Calculated properties

At the PET-OMAD-S (machine-learned potential) level, tetragonal HgZnSiTe4 (space group I-4) (remark: without LO-TO splitting) shows a highest optical phonon frequency at Γ of 354 cm^-1.
According to PBE, SnP (space group I4mm) (-1% biaxial strain in the (001) plane) (remark: without LO-TO splitting) has a highest optical phonon frequency at Γ of 238 cm^-1.
At the rigid-ion Morse (force field) level, orthorhombic MgZnO2 (space group Pmc21) (remark: without LO-TO splitting) shows a highest optical phonon frequency at Γ of 641 cm^-1.
As measured, unstrained Si3N4 (beta, P63/m) has a highest zone-centre phonon of 1045 cm⁻¹ (ceramic, 300 K, micro-Raman). At the PBEsol level, beta-Si3N4 (+1.6% biaxial strain in the (11-20) plane, other dimensions held) (remark: without LO-TO splitting) shows a highest optical phonon frequency at Γ of 1002 cm^-1.
At the PBEsol level, a 2D sheet of WSSe (+2% biaxial strain in its plane) (remark: without LO-TO splitting) shows a highest optical phonon frequency at Γ of 411 cm^-1.
According to MACE-MPA-0 (machine-learned potential), rhombohedral ZnSc2TiO6 (space group R3) (remark: without LO-TO splitting) has a highest optical phonon frequency at Γ of 651 cm^-1.
At the PBEsol level, hcp Os (+1.5% biaxial strain in the (0001) plane) (remark: without LO-TO splitting) shows a highest optical phonon frequency at Γ of 224 cm^-1.
At the PET-OMat-S (machine-learned potential) level, HfVGe2 (space group R-3m) (remark: without LO-TO splitting) shows a highest optical phonon frequency at Γ of 265 cm^-1.